Calculated properties

When CuPt-ordered InP0.5As0.5 is calculated with PBEsol, the a is 4.228 angstrom and the c-axis lattice parameter is 20.73 angstrom.
When a two-dimensional (2D) nanosheet of H2P2ZrO6 is calculated with PBE, the a is 5.487 angstrom and the thickness between the outermost atoms is 6.100 angstrom.
When monoclinic Pb2Bi2Te5 [#8] is calculated with PBEsol, the a is 14.07 angstrom, the lattice constant b is 6.328 angstrom and the c-axis lattice parameter is 9.917 angstrom.
We ran PBE on tetragonal YScInN3 [#107] and found that its a is 3.345 angstrom, its c-axis lattice parameter is 14.18 angstrom, its density is 6.084 g/cc, its average nearest-neighbor distance ⟨d_NN⟩ is 2.275 angstrom and its shortest interatomic distance d_min is 2.227 angstrom.
We ran r2SCAN on substitutional Tl on the Rb site (Tl_Rb) in cubic ordered Cs0.5Rb0.5SbO3 [#225] (sublattice concentration 1/4) and found that its a is 8.175 angstrom, its average distance from the dopant site to its 12 nearest neighbors is 2.833 angstrom and its relative change in volume per atom is 0.419 %.
We ran PBEsol on rhombohedral TiTaC2 [#166] and found that its a is 3.095 angstrom and its c-axis lattice parameter is 15.10 angstrom.
We ran PBEsol on substitutional O on the N site (O_N) in cubic Mg4HfN4 [#215] (sublattice concentration 1/16) and found that its a is 4.894 angstrom, its average distance from the dopant site to its 5 nearest neighbors is 2.157 angstrom and its relative change in volume per atom is 0.576 %.
When substitutional In on the Ga site (In_Ga) (next to 4 As) in hexagonal Ga3PAs2 [#186] (sublattice concentration 1/18) is calculated with PBEsol, the a is 3.951 angstrom, the c-axis lattice parameter is 19.57 angstrom, the average distance from the dopant site to its 4 nearest neighbors is 2.578 angstrom and the relative change in volume per atom is 1.268 %.
We ran PBE on Mg2PbP2 [P-4m2] and found that its a is 3.777 angstrom, its c-axis lattice parameter is 7.815 angstrom, its density is 4.733 g/cc, its average nearest-neighbor distance ⟨d_NN⟩ is 2.710 angstrom and its mean bond length at the Pb site for 4-fold coordination is 2.973 angstrom.
When SnSi13 [Cm] is calculated with PBEsol, the a is 6.741 angstrom, the lattice constant b is 3.892 angstrom and the c-axis lattice parameter is 22.45 angstrom.
We ran PBEsol on substitutional Cr on the Fe site (Cr_Fe) in orthorhombic Fe2CoNi5 [#47] (sublattice concentration 1/8) and found that its a is 3.469 angstrom, its lattice constant b is 3.528 angstrom, its c-axis lattice parameter is 6.931 angstrom, its average distance from the dopant site to its 12 nearest neighbors is 2.466 angstrom and its relative change in volume per atom is 0.034 %.
We ran PBEsol on substitutional Pt on the Ni site (Pt_Ni) (next to 8 Ni and 4 Si) in tetragonal Ni6GaSi [#123] (with 4.17% platinum) and found that its a is 3.511 angstrom, its c-axis lattice parameter is 7.046 angstrom, its average distance from the dopant site to its 12 nearest neighbors is 2.519 angstrom and its relative change in volume per atom is 1.768 %.
When monoclinic Sc5AlN6 [#12] is calculated with PBE, the a is 16.33 angstrom, the lattice constant b is 3.148 angstrom, the c-axis lattice parameter is 5.468 angstrom and the angle β between the conventional lattice vectors a and c is 109.2 degrees.
When SnSi11 [Cm] is calculated with PBE, the a is 17.16 angstrom, the lattice constant b is 3.933 angstrom and the c-axis lattice parameter is 7.864 angstrom.
When substitutional Nb on the Mo site (Nb_Mo) in molybdenite (MoS2) [#194] (sublattice concentration 1/8) is calculated with PBE+D3(BJ), the a is 3.175 angstrom, the c-axis lattice parameter is 11.91 angstrom, the average distance from the dopant site to its 6 nearest neighbors is 2.430 angstrom and the relative change in volume per atom is 0.354 %.
When substitutional In on the Ge site (In_Ge) in a sheet of Al2PbGeI2 (sublattice concentration 1/4) is calculated with PBE, the a is 4.095 angstrom, the thickness between the outermost atoms is 8.877 angstrom, the average distance from the dopant site to its 6 nearest neighbors is 3.004 angstrom and the per-atom area change ΔA/A_0 is 1.238 %.
When rhombohedral ScAl3O6 [#146] is calculated with PBE, the a is 4.956 angstrom and the c-axis lattice parameter is 13.36 angstrom.
We ran r2SCAN on substitutional Bi on the Ge site (Bi_Ge) (site 1 of 2) in monoclinic Ge3TiO8 [#12] (with 16.7% bismuth) and found that its a is 9.065 angstrom, its lattice constant b is 6.008 angstrom, its c-axis lattice parameter is 4.540 angstrom, its average distance from the dopant site to its 6 nearest neighbors is 2.133 angstrom and its relative change in volume per atom is 6.938 %.
We ran PBEsol on triclinic ordered Si2.25Ge0.75N4 [#1] and found that its a is 5.707 angstrom, its lattice constant b is 7.878 angstrom and its c-axis lattice parameter is 7.897 angstrom.
We ran PBE on a (0001) film of La3Y (about 9 Å thick) and found that its a is 7.506 angstrom, its average nearest-neighbor distance ⟨d_NN⟩ is 3.644 angstrom and its thickness between the outermost atoms is 5.916 angstrom.
When substitutional N on the O site (N_O) (site 2 of 3) in orthorhombic BaTiO3 [#25] (+0.8% biaxial strain in the (100) plane, 1/24 doping) is calculated with PBEsol, the a is 3.949 angstrom, the lattice constant b is 3.987 angstrom, the c-axis lattice parameter is 4.077 angstrom, the average distance from the dopant site to its 2 nearest neighbors is 1.993 angstrom and the relative change in volume per atom is 0.383 %.
We ran PBEsol on O substituting for F in Rb2NiF6 [Fm-3m] (16.7% O) and found that its a is 8.404 angstrom, its average nearest-neighbor distance at the doped site is 1.729 angstrom and its relative change in volume per atom is -0.235 %.
When substitutional Zn on the Ga site (Zn_Ga) (4-fold site) in monoclinic ordered GaAl0.5In0.5O3 [#8] (sublattice concentration 1/6) is calculated with PBE, the a is 12.77 angstrom, the lattice constant b is 3.145 angstrom, the c-axis lattice parameter is 5.972 angstrom, the average distance from the dopant site to its 4 nearest neighbors is 1.933 angstrom and the relative change in volume per atom is 0.738 %.
When AlB2-type ZrB2 [#191] is calculated with LDA, the a is 3.129 angstrom, the c-axis lattice parameter is 3.480 angstrom, the density is 6.351 g/cc, the average nearest-neighbor distance ⟨d_NN⟩ is 2.040 angstrom and the shortest interatomic distance d_min is 1.806 angstrom. In experiments on ZrB2 (P6/mmm), a = 3.169, c = 3.532 Å (C32) and the density is 6.1 g/cm³ (hexagonal, hP3).
We ran r2SCAN on monoclinic Nb3W3C5 [#8] and found that its a is 5.415 angstrom, its lattice constant b is 9.404 angstrom, its c-axis lattice parameter is 5.366 angstrom, its density is 11.52 g/cc, its average nearest-neighbor distance ⟨d_NN⟩ is 2.121 angstrom and its angle β between the conventional lattice vectors a and c is 110.0 degrees.
When CdHgSSe [R3m] is calculated with PBEsol, the a is 4.228 angstrom, the c-axis lattice parameter is 20.75 angstrom, the density is 6.576 g/cc, the average nearest-neighbor distance ⟨d_NN⟩ is 2.570 angstrom and the shortest interatomic distance d_min is 2.547 angstrom.
When In substituting for Sn in SnSbPS6 [R3] (1 in 4) is calculated with PBE+D3(BJ), the a is 6.213 angstrom, the c-axis lattice parameter is 19.59 angstrom, the average distance from the dopant site to its 6 nearest neighbors is 2.670 angstrom and the relative change in volume per atom is -0.929 %.
When monoclinic ordered Sn0.5Ge0.5SSe [#12] is calculated with r²SCAN+D3(BJ), the a is 13.58 angstrom, the lattice constant b is 3.627 angstrom and the c-axis lattice parameter is 6.274 angstrom.
When trigonal ordered In0.25Al0.75N [#156] is calculated with PBEsol, the a is 3.207 angstrom, the c-axis lattice parameter is 10.46 angstrom, the density is 4.487 g/cc, the average nearest-neighbor distance ⟨d_NN⟩ is 1.914 angstrom and the mean bond length at the In site for 4-fold coordination is 2.096 angstrom.
We ran PBEsol on ZnTe and found that its a is 6.054 angstrom. Experiment gives it a = 6.101 Å (zincblende, 298 K).
We ran PBEsol on substitutional C on the N site (C_N) (site 1 of 2) in hexagonal Ga3N2P [#186] (with 8.33% carbon) and found that its a is 3.365 angstrom, its c-axis lattice parameter is 17.09 angstrom, its average distance from the dopant site to its 4 nearest neighbors is 1.986 angstrom and its relative change in volume per atom is -0.101 %.
We ran PBE on tetragonal La2O2Te [#139] and found that its a is 4.143 angstrom, its c-axis lattice parameter is 13.21 angstrom, its density is 6.406 g/cc, its average nearest-neighbor distance ⟨d_NN⟩ is 2.637 angstrom and its shortest interatomic distance d_min is 2.395 angstrom. Experiment gives it a = 4.123, c = 13.096 Å (X-ray diffraction).